First-principles data

| Formula | Space group | Case | Method | Remark | Result | expt. |
|---|---|---|---|---|---|---|
| PZO (PbZrO3) | Pbam | (001) biaxial strain, ε = +1% | DFT (PBEsol) | - | average volume per atom 14.3 Å^3/atom | unstrained PbZrO3 (Pbam): volume = 14.27 Å³/atom (100 K, diffraction) |
| Pb2Ca2KRb3 | Pm | (100) biaxial strain, ε = +1.5% | DFT (PBEsol) | - | average volume per atom 50.2 Å^3/atom | - |
| Fe2YbGe2 | I4/mmm | ↑↓↑↓ spin stacking of (110) planes | BLYP | 4f moments left out | density of states within about 0.4 eV of the Fermi energy 0.904 states/eV per atom; largest single-site spin moment (m_max) 1.587 Bohr magnetons | - |
| zirconium triselenide (ZrSe3) | Cmcm | (010) biaxial strain, ε = -1% | GFN1-xTB (tight binding) | doubtful: it relaxed to a cell whose proportions differ from the given one's by over 8% | computed band-gap energy 0.00 eV | unstrained ZrSe3 (ZrSe3 type, P21/m): optical gap = 1.2 eV (optical absorption) |
| AlGaPd2Sr | I-4m2 | - | MACE-MPA-0 (machine-learned potential) | - | C44 30.67 GPa; Poisson's ratio (Voigt–Reuss–Hill average) 0.350; longitudinal wave velocity of the polycrystalline aggregate 3.805 km s⁻¹; polycrystalline shear wave velocity 1.827 km s⁻¹; elastic Debye temperature θ_D 222.8 K | - |
| CuV4 | Fmmm | external pressure of 12 GPa | DFT (PBEsol) | - | K_0 239 GPa | - |
| CZTSe (Cu2ZnSnSe4) | I-42m | - | LAK | doubtful: it includes the strain energy of another functional's geometry | formation energy per atom -0.50 eV/atom | Cu2ZnSnSe4 (I-4): formation enthalpy = -392 kJ/mol (calorimetry of direct synthesis from the elements) |
| AlCo4Mn2Ge | P4/mmm | under uniaxial strain of +1.5% in the [001] direction | PBEsol+DMFT | - | largest persistent d-electron local moment in the paramagnet 3.361 Bohr magnetons; largest instantaneous d-electron local moment 3.552 Bohr magnetons | - |